Computed values

DFT (PBEsol) predicts that Mg2PdZn (110) (P4/mmm) (t_film = 4.5 Å) has a specific surface energy of 1.0 J/m².

optB86b-vdW gives a neutral hafnium-site vacancy (VHf) in Hf2ZrSe6 (R-3) (36-atom supercell, referenced to the pure elements) (remark: doubtful: it includes the strain energy of another functional's geometry) an E_form of 6.8 eV.

HSE06 hybrid DFT predicts that arsenic replacing tellurium (AsTe) in a sheet of Sc4SSe3Te2 (site fraction 1/4) (remark: doubtful) has a work function φ of 5.8 eV.

HSE06+D3(BJ) predicts that SnF4 (I4/mmm) (with +0.8% equibiaxial strain applied parallel to (001)) has a calculated largest spacing between adjacent energy levels near the Fermi level of 5.275 eV and a calculated occupied-unoccupied gap of 5.275 eV.

DFT-LDA gives InAl2AsSb2 (I-4m2) a lattice constant a of 4.304 angstrom and a lattice parameter c of 18.16 angstrom.

DFT (PBE) gives tantalum replacing tungsten (TaW) in a sheet of Cu2WP2Cl2 (site fraction 1/4) (remark: doubtful: it includes the strain energy of another functional's geometry) an energy of substitution of -1.0 eV.

HSE06@PBE gives Hf2SnS6 (C2/m) a calculated minimum vertical band gap of 2.303 eV.

HSE06 hybrid DFT predicts that arsenic replacing sulfur (AsS) (site 7 of 7) in Sn4S7Se (Pm) (site fraction 1/14) (remark: doubtful) has a calculated largest spacing between adjacent energy levels near the Fermi level of 0.371 eV and a net μ_spin per cell of 1 Bohr magnetons.

DFT-LDA gives CoNiAsI (P3m1) a volume per atom of 19 Å³/atom.

DFT (PBE) predicts that 2H-GaAs has a volume per atom of 24 Å³/atom. In the lab, GaAs (F-43m) shows a volume of 22.59 Å³/atom (diffraction).

DFT (PBE) gives Pt2Mo-type VNi2 (Immm) a formation energy of -0.2 eV atom⁻¹.

r2SCAN+D4 predicts that the (110) surface of ZnTe (F-43m) (6.6 Å film) has a calculated band gap of 1.9 eV. Experimentally, bulk ZnTe (sphalerite, F-43m) has a band gap of 2.25 eV (at Γ).